DFT results

1. Y4GeSe3 [No. 139]: DFT-r2SCAN energy of formation -1.9 eV/atom
2. Pb23SnO24 [No. 38], start: r²SCAN: GW (G0W0 from r2SCAN) calculated band gap 1.9 eV
3. Ta5W3 [No. 123], (1 1 0)-oriented surface: DFT-r2SCAN adsorption energy of whole N2 in r2SCAN -2.92 eV
4. DyCu2Ge2 [I4/mmm], (116) surface: DFT-PBEsol surface energy 1.3 J/m2
5. Cs2PbO2 [No. 2]: DFT-r2SCAN density 5.81 g/cm³, energy above competing phases -16 meV/atom, cohesive energy 3.35 eV/atom
6. Bi2In2Se5 [P-3m1]: r2SCAN+rVV10 density 6.55 g/cm³, energy above competing phases 14 meV/atom, cohesive energy 3.18 eV/atom
7. CuNi3O6 [No. 2], (2 -1 1)-oriented surface: DFT-r2SCAN ionization energy 6.3 eV
8. Zr2GeN [No. 194], isolated Pd solute atom: DFT-r2SCAN heat of solution of Pd 0.06 eV, heat of solution of Pd at saturation 1.16 eV, change of volume by one atom of Pd 1.5 Å³
9. BaSn3O4 [No. 190], scandium at an interstitial site: the study of a defect (r2SCAN, against HSE06's band edges) defect's formation energy in mid-gap, under the growth that favours it 4.68 eV, interstitial's formation energy in mid-gap, from its element -0.76 eV
10. CaTi5O11 [No. 62]: r2SCAN+U (on a learned potential's structures, which DFT didn't relax again where its forces were small, with any size correction from that potential's own relaxations) (remark: here with no correction for the supercell's size) migration barrier for interstitial Cu along the easiest path 0.76 eV
11. CdTi8Sn15O32 [No. 8]: r2SCANh energy of formation -2.2 eV/atom
12. Ba3U2N6 [No. 139]: DFT-r2SCAN net moment 0.0 μB/atom
13. TlCaBr3 [Cmcm]: a hybrid's calculation of manganese's light (HSE06 ΔSCF on r2SCAN+U's structure, scaled to measurement) energy of Mn²⁺'s emission 2.141 eV
14. YCl [No. 166]: r2SCAN+D4 barrier to sliding 0.78 meV/Å², barrier to sliding, at the harder gap if there are two 0.78 meV/Å²
15. YHf2B6 [P6/mmm], (0001) surface, sites: 1: RPA, on RPBE's structures adsorption energy of H in the RPA -1.18 eV
16. Sc3As2Se [No. 71], (1 0 5)-oriented surface: r2SCAN+rVV10 surface energy 1.0 J/m2
17. ordered ZnTe0.5S0.5 [No. 33], (2 1 0)-oriented surface: r2SCAN+rVV10 surface energy 0.5 J/m2
18. Ti6AlSb [No. 200], (2 0 1)-oriented surface: DFT-r2SCAN work function 4.0 eV
19. Li2NiO3 [C2/m]: r2SCAN+U volume 8 Å³/atom
20. Hg8Zn3ReTe12 [No. 1], (1 1 0)-oriented surface: r2SCAN+rVV10 surface energy 0.3 J/m2
21. CaRh3 [No. 12]: DFT-r2SCAN energy of formation -0.3 eV/atom
22. Na5Zr2F13 [No. 12]: r2SCAN+rVV10 calculated band gap 7.0 eV
23. TlTaSe3 [Pnma]: DFT-HSE06 calculated least direct gap 0.65 eV
24. Y6Bi17NiO36 [No. 1]: DFT-r2SCAN volume 17 Å³/atom